Computed values

formula, symmetry, case, theory, volume per atom [A^3/atom], measured
CaMgLa2Ga8, P-4m2, 2 + 2 superlattice, r2SCAN+SOC, 20.9, -
PuGa₂, P6/mmm, -, PBEsol, 19.2, -
HfVTe4, P-3m1, 2 + 2 superlattice, r2SCAN+D3(BJ), 28.0, -
ZrNbC, P-3m1, 4 + 4 superlattice, PET-OMat-S (machine-learned potential), 15.7, -
TaNbSe₂S₂, Cm, 1/1 SL, HSE06+D3(BJ), 19.3, -
MgSnN2, Cm, -, SCAN, 13.9, -
W₄Co, I4/m, -, PET-OMat-S (machine-learned potential), 15.2, -
AgSb, Pmma, -, PET-OMAD-S (machine-learned potential), 21.9, -
CaCoAuSiGe, P4̄m2, 4/4 SL, PET-OMat-S (machine-learned potential), 17.9, -
SrMg₂Ge₂, I4/mmm, -, PBEsol, 23.0, -
V₂RuPt, Pmmm, 1/1 SL, r2SCAN, 13.8, -
Hf₄ZnSn, P4/nmm, 2/2 SL, LDA, 19.6, -
Ca₆SiGeO₂, P4/mmm, 1/1 SL, HSE06, 20.9, -
Cr₂B₃, Cmcm, -, SevenNet-l3i5 (machine-learned potential), 7.9, volume 8.10 Å³/atom (diffraction)
SrCaAg₂P₂, P3̄m1, -, LDA, 20.8, -
HfZrGe₄, Amm2, 1/1 SL, r2SCAN, 18.0, -
Mg₂PdAl, P6₃/mmc, -, PBEsol, 17.8, -
GaBiAl₂O₆, R3, 1/1 SL, r2SCAN, 10.2, -
La₂NiCuAs₂, P6̄m2, -, AM05, 20.4, -
Sr₃Ca₃Sn₂O, P3m1, 1/1 SL, PBEsol, 28.3, -
Mg₄Ru₂CuAg, P4/mmm, 1/1 SL, PBEsol, 15.3, -
ReMoB₂, P2/c, 2/2 SL, PBEsol, 10.0, -
WMoRuRh, P4/mmm, 4 + 4 superlattice, PBEsol, 14.4, -
ZnCdSe₂, R3m, 1/1 SL, HSE06, 26.0, -